We ran DFT-PBEsol on an ultrathin sheet of niobium tungsten sulfide NbWS4 (Cm, no. 8) (number of layers: 3) and found that its WF is 6.0 eV.

When a (010)-oriented surface of iron cobalt boride FeCoB (Ima2, no. 46) (d_slab = 5.0 Å) is calculated with DFT-PBEsol, the WF is 4.0 eV.

Experimentally, the (110) surface of InP (F-43m) has a work function of 4.65 eV ((110) face). We ran AM05 on a (110)-oriented surface of zinc-blende indium monophosphide (d_slab = 22.8 Å) (remark: doubtful: the run may have ended in a false, metastable or unconverged electronic or spin state) and found that its WF is 5.1 eV.

When a (100)-oriented surface of thorium rhodium silicide ThRhSi3 (I4mm, no. 107) (d_slab = 8.5 Å) is calculated with DFT (r2SCAN), the WF is 3.9 eV.